According to HSE06, MnS (manganese(II) sulfide) (Fm$\bar{3}$m) (remark: not the ground state) has a magnetization M of 2.48 μB per atom.

At the PBEsol level, a FeNiB$_2$(010) slab (Pmc2$_1$) (film thickness 7.8 Å) shows a magnetization M of 0.29 μB per atom.

At the PBE level, the (11-20) surface of CoAg (P-6m2) (6.8 Å film) shows a magnetization M of 0.87 μB per atom.

According to rSCAN, a B2 BeCo(110) slab (film thickness 7.3 Å) has a magnetization M of 0.46 μB per atom.

According to r2SCAN, a (100) surface slab of FeCo$_2$Ni$_2$ (film thickness ~11 Å, plane indexed on the ordered lattice, Pt replacing the outermost Co atoms) has a magnetization M of 1.43 μB per atom.

At the LDA level, a (10$\bar{1}$0) surface slab of FeSe (iron(II) selenide) (thickness ~10 Å, Te replacing the outermost Se atoms) shows a magnetization M of 0.95 μB per atom.

At the LDA level, NiFe (R$\bar{3}$m) shows a magnetization M of 1.41 μB per atom. Experiment gives Fe0.5Ni0.5 (alloy, Fm-3m) a saturation moment per atom of 1.56 μB (single crystal, 300 K, disordered, volume magnetization).

According to PBE, the (010) surface of TiRuO4 (Cmmm) (6.7 Å film) has a magnetization M of 0.30 μB per atom.

According to r2SCAN, SmCd (Pm$\bar{3}$m) has a magnetization M of 2.97 μB per atom. As measured, it has a saturation moment per atom of 0.025 μB (polycrystal, 77 K, magnetization).

According to PBE, the (11-20) surface of CrNiTe2 (P-3m1) (6.0 Å film) (remark: doubtful) has a magnetization M of 0.65 μB per atom.

At the PBE level, a MnPdGe(10$\bar{1}$0) slab (P$\bar{6}$2m) (film thickness 10.0 Å) shows a magnetization M of 1.15 μB per atom.

At the LDA level, VS2 (P63/mmc) shows a magnetization M of 0.00 μB per atom.

At the revPBE level, KRbCrF$_6$ (F$\bar{4}$3m) shows a magnetization M of 0.22 μB per atom.

At the PBEsol level, a TiAu$_2$(001) slab (I4/mmm) (film thickness 8.5 Å) shows a magnetization M of 0.06 μB per atom.

At the revPBE level, a Fe$_2$CoPd(110) slab (P4/mmm) (film thickness 7.6 Å) shows a magnetization M of 2.00 μB per atom.

According to r2SCAN+rVV10, Rh$_3$Cu$_2$Pd (P$\bar{6}$2m) has a magnetization M of 0.48 μB per atom.